Simulation summary

- Th3WN6 in P1: hybrid DFT (HSE06) calculated least direct gap 2.49 eV
- Na2 Se2 Sn1 in Pnma, no. 62: hybrid DFT (HSE06) calculated least direct gap 2.19 eV
- B1 Co2 Gd1 Ni2 in Cmm2, no. 35: DFT (r2SCAN) (remark: the magnetic order is undecided) largest atomic moment 7.16 μB, magnetisation 0.79 T, size of the spin polarisation at Fermi level 63 %, lead of parallel spins over the best other order -35 meV per magnetic atom
- K2Cu2Te5 in Cmcm: r2SCAN+rVV10 net magnetic moment 0.00 μB per atom
- pyrochlore La2Hf2O7 in Fd-3m: DFT (r2SCAN) formation energy -3.85 eV per atom
- Al1 F7 Ga1 Na1 in Imma, no. 74: DFT (r2SCAN) calculated band gap 7.14 eV
- LuRu2Ge2 in I4/mmm, (001) surface, another cut: r2SCAN+rVV10 surface energy 1.57 J/m²
- 3R-CuScO2, (01-12) surface: the study of adsorption in HSE06 (starting from r2SCAN's structures) adsorption energy of CO by HSE06 -0.27 eV
- 2H-MoTe2 in P6_3/mmc, no. 194: r2SCAN+D4 formation energy -0.31 eV per atom [experiment: MoTe2 (P21/m): formation enthalpy -84 kJ/mol (powder, 298.15 K, quoted from O'Hare and Hope)]
- LuMg3 in P4/nmm: DFT (r2SCAN) (remark: the magnetic order is undecided) largest atomic moment 0.16 μB, magnetisation 0.03 T, size of the spin polarisation at Fermi level 14 %, lead of parallel spins over the best other order 10 meV per magnetic atom
- GaN: the GaN(10−10) surface with 1 B and 2 O added, and 1 N removed, structure 28b836: DFT (r2SCAN) energy from the start -5.89 eV
- Ag11 As1 in C2/m, no. 12, (001) surface: DFT (PBEsol) surface energy 0.61 J/m²